Computed values

Q: What does DFT-r2SCAN give for the (010) surface of Zr<sub>4</sub>CN<sub>3</sub> (C2/m) (thickness t = 6.4 Å)?
A: The calculated band-gap energy is 0.00 eV.

Task: estimate the DFT-PBEsol result for the (10-10) surface of HfZr<sub>2</sub>CN<sub>2</sub> (P-3m1) (thickness t = 11.2 Å).
Answer: calculated band-gap energy 0.00 eV

Task: estimate the PBE0@PBE result for Sb<sub>2</sub>Te<sub>3</sub> (Pnma).
Answer: calculated band-gap energy 1.26 eV
When Sb2Te3 (rhombohedral tetradymite-type, R-3m) is measured, the band gap is 0.24 eV (300 K, tunnelling spectroscopy).

Task: estimate the HSE06@PBE result for the (11-20) surface of Zr2Pt2GeSi (R3m) (8.7 Å film) (remark: doubtful: the step to a band edge, which was taken from another method's bands, may not hold here).
Answer: calculated band-gap energy 0.24 eV

Q: What does DFT-HSE06 give for half-Heusler LiZnAs (F-43m)?
A: The calculated band-gap energy is 1.41 eV.
Measurements on it find a band gap of 1.5 eV (direct).

Task: estimate the HSE06@PBE result for the (110) surface of chalcopyrite MgSnAs<sub>2</sub> (thickness t = 8.7 Å).
Answer: calculated band-gap energy 1.45 eV

Task: estimate the HSE06+D3(BJ) result for In<sub>2</sub>AlGaP<sub>3</sub>As (Pm).
Answer: calculated band-gap energy 1.14 eV

Q: What does DFT-HSE06 give for Sr<sub>2</sub>TiSnO<sub>6</sub> (P4/mmm)?
A: The calculated band-gap energy is 4.41 eV.

Q: What does HSE06@PBE give for PbGeSSe (Pmn21) (remark: doubtful: the step to a band edge, which was taken from another method's bands, may not hold here)?
A: The calculated band-gap energy is 0.55 eV.

Task: estimate the PBE0@PBE result for the (11-20) surface of hexagonal CdTe (thickness t = 6.9 Å).
Answer: calculated band-gap energy 3.18 eV
As measured, CdTe (P63mc) has a band gap of 1.47 eV (film, UV-Vis absorption).

Q: What does DFT-PBEsol give for Ga<sub>3</sub>AlAs<sub>4</sub> (P3m1)?
A: The calculated band-gap energy is 0.39 eV.
Measurements on Ga0.75Al0.25As (alloy, F-43m) find a band gap of 1.81 eV (film, 300 K, direct, reflectivity).

Task: estimate the HSE06+D3(BJ) result for Cd<sub>4</sub>Se<sub>2</sub>STe (Pmm2).
Answer: calculated band-gap energy 1.27 eV